First-principles data

Ni₄Sb₂Zn in R3m / r²SCAN / formation enthalpy: -0.13 eV/atom
Pb₅Sn₂Te₈ in P3̄m1 / r²SCAN / formation enthalpy: -0.38 eV/atom
AsF₉Pb in C2/c / optB86b-vdW / formation enthalpy: -2.00 eV/atom
HgSSeTa in P3m1 / r²SCAN+rVV10 / formation enthalpy: -0.79 eV/atom
ScOI in P4/nmm / r²SCAN+rVV10 / formation enthalpy: -2.80 eV/atom
B₂CeRu in Pnma / PBE / formation enthalpy: -0.57 eV/atom
CoPRu in Pnma / PBEsol / formation enthalpy: -0.59 eV/atom
B₂Ir₃Zn in P6/mmm / r²SCAN / formation enthalpy: -0.11 eV/atom
CuI₃Li₂ in Imm2 / r²SCAN+rVV10 / formation enthalpy: -0.95 eV/atom
Mg₂PdRh₂Sn₄ in P3m1 / r²SCAN / formation enthalpy: -0.49 eV/atom
B₆CrV₂ in P6/mmm / r²SCAN / formation enthalpy: -0.63 eV/atom
YRhAs in Pnma, no spin / r²SCAN / formation enthalpy: -1.23 eV/atom
Sr2Al6O11 in Pnnm / r²SCAN / formation enthalpy: -3.33 eV/atom
NaTaTe₂ in P2₁/m / r²SCAN+rVV10 / formation enthalpy: -0.63 eV/atom
KAlSbH in P3m1 / r²SCAN+rVV10 / formation enthalpy: -0.47 eV/atom
AsSeTh in P4/nmm / r²SCAN / formation enthalpy: -1.64 eV/atom
CsCl-type InY / r²SCAN / formation enthalpy: -0.60 eV/atom
C₃MoN₂Ti₄ in R3̄m / r²SCAN / formation enthalpy: -1.20 eV/atom
CuI₃TeZn₂ in Pmm2 / HSE06+D3 / formation enthalpy: -0.49 eV/atom
Zr2Ni in I4/mmm / r²SCAN / formation enthalpy: -0.23 eV/atom [experimental value: Zr2Ni (I4/mcm): formation enthalpy = -93.5 kJ/mol (by direct synthesis calorimetry)]
F₆K₂Pt in Pnnm / r²SCAN+rVV10 / formation enthalpy: -2.41 eV/atom [experimental value: F6K2Pt (P-3m1): formation enthalpy = -2055 kJ/mol (at 298 K, by solution calorimetry)]
Cd₆Cs₂Pd in C2/m / r²SCAN+rVV10 / formation enthalpy: -0.10 eV/atom
CaLu₂O₄ in Pnma / r²SCAN / formation enthalpy: -3.65 eV/atom
WMoO6 in P-1 / r²SCAN+rVV10 / formation enthalpy: -2.21 eV/atom
AgBaBi in P6₃/mmc / r²SCAN+rVV10 / formation enthalpy: -0.79 eV/atom
Rb2Yb5Si12 in P-4m2 / r²SCAN+rVV10 / formation enthalpy: -0.45 eV/atom
BiBrCdSe₂ in Pnma / HSE06+D3 / formation enthalpy: -0.66 eV/atom
Br₄Cl₃Pb₂Tl in C2/m / r²SCAN+rVV10 / formation enthalpy: -1.03 eV/atom
Ga₂PbPt₂ in P6₃/mmc / r²SCAN / formation enthalpy: -0.52 eV/atom
F₈RhTa in P1̄ / r²SCAN+rVV10 / formation enthalpy: -2.80 eV/atom
As₂Cs₂O₈Th in I4₁/amd / r²SCAN / formation enthalpy: -2.30 eV/atom
L10 PtZn / r²SCAN / formation enthalpy: -0.63 eV/atom